DFT results

| formula | space group | method | remark | total magnetic moment per atom [μ_B/atom] | observed |
|---|---|---|---|---|---|
| V9InSn2 | Cmcm, No. 63 | DFT (r2SCAN) | - | 0.00 | - |
| CoPd3 | P-6m2, No. 187 | DFT (r2SCAN) | - | 0.76 | CoPd3 (alloy, Fm-3m): saturation moment per atom 0.85 μB (magnetic induction) |
| LaCuAl3 | I4mm, No. 107 | DFT-PBEsol | - | 0.00 | - |
| Sr3Tm2Si5 | P2_1/m, No. 11 | DFT (r2SCAN) | 4f moments left out | 0.00 | - |
| AgScMoO5 | P2_1/c, No. 14 | DFT (r2SCAN) | - | 0.00 | - |
| L12 Mn3Ir | Pm-3m | DFT (r2SCAN) | - | 0.93 | - |
| Cs3Au3Bi2 | Ibam | DFT (r2SCAN) | - | 0.00 | - |
| Bi2CrSbS6 | P2_1/m, No. 11 | r²SCAN+rVV10 | the magnetic order is undecided | 0.30 | - |
| K13Cu15Te14 | P3, No. 143 | HSE06+D3 | - | 0.00 | - |
| YV6S8 | R-3 | DFT-PBEsol | the magnetic order is undecided | 0.07 | - |
| Zr3Sb2O10 | P-1, No. 2 | DFT (r2SCAN) | - | 0.00 | - |
| Y3RuSb6 | Pmmn, No. 59 | r²SCAN+rVV10 | - | 0.00 | - |